Simulation summary

Calculations on ordered BiSbSe1.5Te1.5(010) in Cm (4.2 Å film) with HSE06@PBE yield a VBM depth below vacuum of 5.63 eV. With r2SCAN+D3(BJ)-ATM, we obtain for ordered GaTe0.5Se0.25S0.25 in Cm (remark: doubtful) a conduction-band effective mass of 0.31 mₑ. With HSE06+D3(BJ), we obtain for InGa3Al2N6 in P3m1 a calculated widest gap in the density of states around E_F of 2.238 eV and a calculated energy separation between the highest filled and lowest empty states of 2.238 eV. With HSE06, we obtain for GeSc2SeTe3 in Imm2 a calculated band gap E_g of 0.97 eV. With PET-OMAD-S (machine-learned potential), we obtain for NbTa2Ti3C6 in P2/m an incompressibility of 260 GPa. Calculations on MgAg2Al in Fm-3m with PET-OMAD-S (machine-learned potential) yield an E_f of -0.20 eV/atom. Calculations on the (100) surface of Fe3Al2Si3 in P-1 (8.4 Å film) with BLYP yield a work function Φ of 4.11 eV. With PBE, we obtain for the (0001) surface of Zr3C2 in R-3c (5.4 Å film) (remark: doubtful: it includes the strain energy of another functional's geometry) a surface energy of 2.58 J/m². Calculations on the point defect Cd_Ga in ordered In0.25Ga0.25Al0.5Sb in Amm2 (1 in 4) with PET-MAD-S 1.6 (machine-learned potential) yield an energy of substitution of 0.28 eV. With PBEsol, we obtain for a freestanding sheet of YLaGeI2 in R3m (1 layer) (remark: doubtful) a VBM depth below vacuum of 4.87 eV. With optB88-vdW, we obtain for a freestanding sheet of antimony trisulfide (Sb2S3) in R-3m (2 layers) a VBM depth below vacuum of 6.17 eV. With PBEsol, we obtain for the neutral point defect Vac_Ba in Ag2Ba2CS in P-6m2 (24-atom cell) an average outward displacement of the defect's nearest neighbors of -0.322 Å and a maximum host-atom displacement of 0.794 Å. Calculations on a sheet of InGaSe2 in R3m (3 layers) with PBE+D3(BJ) yield an energy of cleavage of 0.32 J/m². Calculations on Si5GeC6 in P31m with revPBE (remark: doubtful: it includes the strain energy of another functional's geometry) yield an enthalpy of mixing ΔH_mix from the P-6m2 end members GeC and SiC of 1.876 meV atom⁻¹. With PBE, we obtain for CoTa2(101) in I4/mcm (3.9 Å film) a work function Φ of 4.13 eV. Calculations on a freestanding sheet of ordered MoS0.5Te1.5 in Pmc21 (1 layer) with rev-vdW-DF2 (remark: doubtful) yield a VBM depth below vacuum of 4.92 eV. Calculations on ordered Cd0.4Hg0.2Zn0.4Se0.6S0.4 in Cm with PBE yield a calculated band gap E_g of 0.42 eV. Calculations on the point defect Zn_Hg (site 4 of 4) in ordered Cd0.2Hg0.8Se0.8Te0.2 in Imm2 (1 in 12) with r²SCAN yield a calculated energy separation between the highest filled and lowest empty states of 0.000 eV. Calculations on ordered Zr0.5Ti0.5O2(100) in P21 (9.9 Å film) with PBE yield a VBM depth below vacuum of 7.26 eV. With PBEsol, we obtain for Al4Y3LaO12 in Im-3m a hole effective mass (harmonic mean over directions) of 0.765 mₑ. Calculations on the point defect Be_Ga in ordered In0.5Ga0.5As0.5Sb0.5 in R3m (1 in 7) with LDA yield a lattice constant a of 4.193 Å, a c-axis lattice parameter of 21.23 Å, an average distance from the impurity site to the 4 nearest atoms of 2.377 Å and a change in average atomic volume of -2.742 %. With PBE, we obtain for Be2CaGe2(100) in P4/nmm (4.0 Å film) an average nearest-neighbour interatomic distance of 2.410 Å, a film thickness (nucleus to nucleus) of 2.381 Å and a closest atom–atom distance of 2.240 Å. Calculations on the point defect Si_Ga (site 2 of 2) in Al2GaAs3 in P3m1 (1 in 8) with LDA (remark: doubtful: it includes the strain energy of another functional's geometry) yield an energy of substitution of 1.21 eV. Calculations on the (010) surface of FeCoB in Ima2 (5.0 Å film) with WC yield a total magnetic moment per atom of 1.03 μB per atom. With PBE, we obtain for the neutral point defect Vac_Ti in CsCl-type OsTi (32-atom cell, Os-rich) a defect formation enthalpy ΔH_f of 3.61 eV. With rev-vdW-DF2, we obtain for NbTiSi4(110) in F222 (6.3 Å film) a work function Φ of 4.48 eV. With PBEsol, we obtain for 9R-zinc sulfide(11-20) (7.6 Å film) a VBM depth below vacuum of 6.15 eV. In experiments on ZnS (phase not stated), the ionisation energy is 7.5 eV. Calculations on the neutral point defect Vac_Al (site 3 of 6) in Al6InP7 in Cm (42-atom cell) with PBEsol0 (remark: doubtful: the moment doesn't fit the electron count, so bands are partly filled on this k-mesh) yield a calculated widest gap in the density of states around E_F of 0.849 eV, a calculated energy separation between the highest filled and lowest empty states of 0.000 eV, a total spin moment per cell of 2 Bohr magnetons and a largest atomic spin magnetic moment of 0.292 Bohr magnetons. With PBE, we obtain for MnP-type chromium arsenide(010) (5.4 Å film) a work function Φ of 4.55 eV. With MACE-MPA-0 (machine-learned potential), we obtain for bismuth selenochloride (BiSeCl) in Pnma a volume per atom of 33.2 Å³ per atom. With GW (G₀W₀@PBE), we obtain for hexagonal lithium peroxide in P63/mmc a calculated band gap E_g of 5.06 eV. As measured, LiO (P63/mmc) has an optical gap of 3.0 eV (powder, 295 K, UV/Vis diffuse reflectance). Calculations on the neutral point defect Sb_Se (site 5 of 7) in GeBi3SbSe7 in P3m1 (36-atom cell, from the pure elements) with PET-MAD-S 1.6 (machine-learned potential) (remark: doubtful: it includes the strain energy of another functional's geometry) yield a defect formation enthalpy ΔH_f of 1.53 eV.